Calculated properties

* c-BP, pressure: 5 GPa: PET-OMAD-S (machine-learned potential) (remark: without LO-TO splitting) highest zone-center phonon 817 cm⁻¹; vs measured: BP (zinc blende, F-43m) at ambient pressure: highest zone-centre phonon 794 cm⁻¹ (300 K, Raman scattering)
* half-Heusler AlLiSi, pressure: 10 GPa: DFT (PBEsol) (remark: without LO-TO splitting) highest zone-center phonon 440 cm⁻¹
* AuCd (#194): DFT (PBEsol) (remark: without LO-TO splitting) highest zone-center phonon 172 cm⁻¹
* CuRuTi₂ (#123), using the RuCuAl₂ cell parameters: DFT (PBEsol) (remark: without LO-TO splitting) highest zone-center phonon 368 cm⁻¹
* BLiO₄Si (#82), under biaxial strain of +0.8% in the (001) plane: DFT (PBEsol) (remark: without LO-TO splitting) highest zone-center phonon 976 cm⁻¹
* galena (PbS) (Fm-3m): DFT (PBEsol) (remark: without LO-TO splitting) highest zone-center phonon 74 cm⁻¹; vs measured: highest zone-centre phonon 65 cm⁻¹ (at 300 K)
* ordered W₀.₅Mo₀.₅Ge₀.₅Si₀.₅ (#156): DFT (PBEsol) (remark: without LO-TO splitting) highest zone-center phonon 432 cm⁻¹
* Rh3Ni (P-6m2): DFT (PBEsol) (remark: without LO-TO splitting) highest zone-center phonon 272 cm⁻¹